Calculated properties

We ran optB88-vdW on Pb3SeTe2 (space group P-3m1, #164) (remark: without LO-TO splitting) and found that its highest optical phonon frequency at Γ is 124 cm^-1. When calcium zinc oxide (Ca2Zn5O7) (space group R3m, #160) is calculated with MACE-MPA-0 (machine-learned potential) (remark: without LO-TO splitting), the highest optical phonon frequency at Γ is 540 cm^-1. We ran PET-OMAD-S (machine-learned potential) on InGaPSb (space group R3m, #160) (-0.5% equibiaxial strain in (0001)) (remark: without LO-TO splitting) and found that its highest optical phonon frequency at Γ is 331 cm^-1. When Cd2Hg2S3Se (space group P3m1, #156) (-1% equibiaxial strain in (10-10)) is calculated with PET-OMat-S (machine-learned potential) (remark: without LO-TO splitting), the highest optical phonon frequency at Γ is 275 cm^-1. We ran PBEsol on tin germanide (SnGe) (space group C2/m, #12) (remark: without LO-TO splitting) and found that its highest optical phonon frequency at Γ is 163 cm^-1. We ran PET-OMat-S (machine-learned potential) on SiSn (space group Fmmm, #69) (-3.6% biaxial (010) strain at constant perpendicular cell length) (remark: without LO-TO splitting) and found that its highest optical phonon frequency at Γ is 466 cm^-1. When the Nb-V compound NbV (space group Cmmm, #65) is calculated with MACE-MPA-0 (machine-learned potential) (remark: without LO-TO splitting), the highest optical phonon frequency at Γ is 192 cm^-1. We ran SevenNet-0 (machine-learned potential) on titanium cobalt silicide (TiCoSi) (space group P-62m, #189) (+0.5% equibiaxial strain in (0001)) (remark: without LO-TO splitting) and found that its highest optical phonon frequency at Γ is 394 cm^-1. We ran PBE on CsRb3F2Br2 (space group I4/mmm, #139) (remark: without LO-TO splitting) and found that its highest optical phonon frequency at Γ is 128 cm^-1. We ran PET-MAD-S 1.6 (machine-learned potential) on CdZnSeTe (space group P3m1, #156) (remark: without LO-TO splitting) and found that its highest optical phonon frequency at Γ is 201 cm^-1. When GaBP2 (space group R3m, #160) is calculated with PET-MAD-S 1.6 (machine-learned potential) (remark: without LO-TO splitting), the highest optical phonon frequency at Γ is 756 cm^-1. When the Hf-Co compound HfCo2 (space group Fd-3m, #227) (external pressure of 12 GPa) is calculated with PBE (remark: without LO-TO splitting), the highest optical phonon frequency at Γ is 357 cm^-1. We ran MACE-MPA-0 (machine-learned potential) on nickel palladium rhodium sulfide (NiPdRh4S8) (space group F-43m, #216) (remark: without LO-TO splitting) and found that its highest optical phonon frequency at Γ is 330 cm^-1. When cubic AgTaO3 (keeping the KTaO3 lattice) is calculated with PBE (remark: without LO-TO splitting), the highest optical phonon frequency at Γ is 491 cm^-1. We ran SevenNet-l3i5 (machine-learned potential) on GeSi5C6 (space group P3m1, #156) (-4.5% equibiaxial strain in (0001)) (remark: without LO-TO splitting) and found that its highest optical phonon frequency at Γ is 907 cm^-1. When the Mo-Cu compound MoCu (space group P4/nmm, #129) is calculated with PBEsol (remark: without LO-TO splitting), the highest optical phonon frequency at Γ is 281 cm^-1. We ran PBEsol on hafnium titanium iridium silicide (Hf2Ti5IrSi8) (space group Pm, #6) (remark: without LO-TO splitting) and found that its highest optical phonon frequency at Γ is 454 cm^-1. When RuCuAl4 (space group Cmmm) is calculated with PET-MAD-S 1.6 (machine-learned potential) (remark: without LO-TO splitting), the highest optical phonon frequency at Γ is 412 cm^-1. When manganese iron antimonide (Mn3FeSb4) (space group P2/m, #10) is calculated with SevenNet-l3i5 (machine-learned potential) (remark: without LO-TO splitting), the highest optical phonon frequency at Γ is 200 cm^-1. When CoIr2NiAl4 (space group I4mm) is calculated with SevenNet-l3i5 (machine-learned potential) (remark: doubtful: it relaxed to a cell whose proportions differ from the given one's by over 8%; without LO-TO splitting), the highest optical phonon frequency at Γ is 369 cm^-1. We ran PBE on the Hf-V compound HfV (space group P-6m2, #187) (remark: without LO-TO splitting) and found that its highest optical phonon frequency at Γ is 198 cm^-1. We ran r2SCAN on In2AlAs3 (space group I-4m2) (-2% uniaxial strain along [110]) (remark: without LO-TO splitting) and found that its highest optical phonon frequency at Γ is 354 cm^-1. Measurements on unstrained TiO2 (P42/mnm) find a highest zone-centre phonon of 828 cm⁻¹ (300 K, polarised Raman). When rutile (TiO2) (-1.5% equibiaxial strain in (001)) is calculated with SevenNet-l3i5 (machine-learned potential) (remark: without LO-TO splitting), the highest optical phonon frequency at Γ is 783 cm^-1. We ran GFN1-xTB (tight binding) on tin silicide (SnSi5) (space group P3m1, #156) (remark: without LO-TO splitting) and found that its highest optical phonon frequency at Γ is 467 cm^-1. When the Ti-Ta-Al compound TiTaAl2 (space group Pmmm, #47) (external pressure of 6 GPa) is calculated with PBEsol (remark: without LO-TO splitting), the highest optical phonon frequency at Γ is 343 cm^-1. We ran PBEsol on titanium palladium silicide (TiPdSi2) (space group P4/mmm, #123) (remark: without LO-TO splitting) and found that its highest optical phonon frequency at Γ is 354 cm^-1. When the Ga-Zn compound GaZn (space group P4/mmm, #123) is calculated with LDA (remark: without LO-TO splitting), the highest optical phonon frequency at Γ is 132 cm^-1. When barium hafnium sulfide (BaHfS3) (space group P6_3/mmc, #194) is calculated with PBE (remark: without LO-TO splitting), the highest optical phonon frequency at Γ is 362 cm^-1. We ran PET-MAD-S 1.6+D3(BJ) (machine-learned potential) on H4ScNF4 (space group I4/mcm) (remark: without LO-TO splitting) and found that its highest optical phonon frequency at Γ is 3444 cm^-1. We ran PBE+D3(BJ) on BiSbSeTe2 (space group R3m) (+3.6% biaxial strain in the (0001) plane, other dimensions held) (remark: without LO-TO splitting) and found that its highest optical phonon frequency at Γ is 157 cm^-1. When the In-Ag-Sn compound In2Ag3Sn2 (space group C2/m, #12) is calculated with PET-OMat-S (machine-learned potential) (remark: without LO-TO splitting), the highest optical phonon frequency at Γ is 142 cm^-1. When the Fe-Co-Pd compound Fe5Co4Pd (space group P4/m, #83) is calculated with PET-OMat-S (machine-learned potential) (remark: without LO-TO splitting), the highest optical phonon frequency at Γ is 262 cm^-1.